Computed values

Within DFT (PBEsol), Ag2CdTiTe4 (space group No. 121) (remark: doubtful: the gap is so narrow that the bands may be inverted) is found to have an average electron effective mass of 0.83 m_0.

Within DFT (PBEsol), NaAlSeS (space group C2) is found to have an average electron effective mass of 0.23 m_0.

ordered ZnSe0.2Te0.8 (space group No. 82) was studied in PET-OMAD-S (machine-learned potential) (remark: without LO-TO splitting), where its maximum zone-center phonon frequency (no LO-TO splitting) equals 203 cm^-1.

Within PBEsol0, Rb2TeO4 (space group No. 139) is found to have a calculated minimum direct energy gap of 4.421 eV.

KS8 (space group No. 119) was studied in r2SCAN+D4, where its enthalpy of formation equals -0.2 eV per atom.

B19 TiNi (space group No. 51) was studied in DFT (r2SCAN), where its ρ equals 6.613 g/cm3, its avg. NN distance r_NN equals 2.522 Å, its length of lattice vector a equals 4.089 Å, its b-axis length equals 2.853 Å, its c-axis length equals 4.587 Å and its mean distance between the nickel site and the 12 closest atoms equals 2.657 Å. In experiments on TiNi (phase not stated), the density is 6.45 g/cm³ (55-Nitinol, near-equiatomic).

Within PET-MAD-S 1.6+D3(BJ) (machine-learned potential), ordered Cd0.8Hg0.2Te (space group No. 160) is found to have a lowest optical phonon frequency at Γ (imaginary shown as negative) of 14.25 cm^-1, a Tr(κ_L)/3 at room temperature of 1.804 W/mK, a lattice thermal conductivity κ_⊥ (normal to c) at room temperature of 1.917 W/mK and an average κ_L at room temperature (isotopically pure) of 1.819 W/mK.

Within PBEsol+DMFT, CuGeF6 (space group No. 2) (biaxial ε_∥ = -1.5%, (001) plane) is found to have a maximum long-time d-shell magnetic moment in the paramagnetic phase of 0.972 Bohr magnetons and a highest instantaneous on-site magnetic moment of the d electrons of 0.988 Bohr magnetons.

MgGa2HfO6 (space group No. 146) was studied in hybrid DFT (HSE06), where its calculated electronic band gap equals 5.5 eV.

Within mBEEF, chalcopyrite ZnSiN2 (+3% equibiaxial strain in (110), other strain components zero) is found to have a total energy per atom referenced to zero strain of 29.60 meV per atom and an average in-plane stress (tensile positive) of 13.85 GPa.

Within DFT (r2SCAN), CsKNa2Te2 (space group P4mm) is found to have an enthalpy of formation of -1.2 eV per atom.

TaNbW2C2 (space group No. 6) was studied in r2SCAN+D3(BJ)-ATM, where its mean atomic volume equals 13 Å^3/atom.

Within r2SCAN+rVV10, MnTe2 (space group No. 164) is found to have an elastic tensor component C12 of 23.25 GPa, an elastic tensor component C13 of 25.84 GPa, an elastic tensor component C33 of 40.85 GPa, an elastic tensor component C44 of 10.67 GPa, a maximum spin magnetic moment on a single atom of 3.685 Bohr magnetons and a ν_VRH of 0.322. In experiments on MnTe2 (cubic, Pa-3), the ordered moment is 5 μB (for Mn, 4.2 K).

Within DFT (PBEsol), V2Al3 (space group No. 12) (-2% [001] uniaxial strain) is found to have a near-Fermi-level density of states (DOS, window half-width ≈ 0.2 eV) of 0.398 states/eV per atom, a total energy per atom referenced to zero strain of 3.159 meV per atom and an axial stress under uniaxial loading (tensile positive) of -3.415 GPa.

Within DFT (PBEsol), WPtCu (space group No. 187) is found to have an elastic tensor component C13 of 125.3 GPa, an elastic tensor component C33 of 629.1 GPa, an elastic tensor component C44 of 77.99 GPa, a direction-averaged Drude plasma frequency of 5.552 eV, a ħω_p,ab of 4.259 eV and a Drude plasma energy ħω_p along the c axis of 7.497 eV.

MgYNiCu (space group No. 216) was studied in MACE-MPA-0 (machine-learned potential), where its longitudinal sound speed in the polycrystalline material equals 3.993 km/s, its v_t (polycrystal) equals 1.669 km/s and its Debye characteristic temperature from elastic data equals 214.4 K.

TaNbCu2Si4 (space group No. 99) was studied in hybrid DFT (HSE06), where its enthalpy of formation equals -0.4 eV per atom.

WN2 (space group Fd-3m) (+1.2% biaxial strain in the (001) plane) was studied in DFT (PBEsol), where its total energy per atom referenced to zero strain equals 2.225 meV per atom and its average in-plane stress (tensile positive) equals 1.193 GPa.

Within MACE-MPA-0 (machine-learned potential), CdLuAlSe3Te (space group P1) is found to have a lowest optical phonon frequency at Γ (imaginary shown as negative) of 41.54 cm^-1.

AgVGe (space group P4/nmm) was studied in DFT (r2SCAN), where its calculated electronic band gap equals 0.0 eV.

Within DFT (r2SCAN), Heusler TiNi2Ga is found to have a length of lattice vector a of 5.833 Å, a ρ of 7.866 g/cm3 and an avg. NN distance r_NN of 2.526 Å. When TiNi2Ga (Fm-3m) is measured, a = 5.88 Å (diffraction).

VMoP2 (space group Pmm2) (1 + 1 superlattice) was studied in DFT (r2SCAN), where its ρ equals 6.264 g/cm3, its avg. NN distance r_NN equals 2.406 Å, its length of lattice vector a equals 3.152 Å, its b-axis length equals 3.187 Å, its c-axis length equals 5.512 Å and its average bond length from Mo to its 6 closest atoms equals 2.447 Å.

Within DFT (r2SCAN), In4PN2Sb (space group No. 115) is found to have a near-Fermi-level density of states (DOS, window half-width ≈ 0.2 eV) of 0.233 states/eV per atom.

Within r2SCAN+D3(BJ), Ag3Ga3S3Te2Se (space group No. 157) is found to have a ρ of 5.540 g/cm3, an avg. NN distance r_NN of 2.450 Å, a length of lattice vector a of 6.499 Å, a c-axis length of 7.893 Å and a mean distance between the silver site and the 4 closest atoms of 2.598 Å.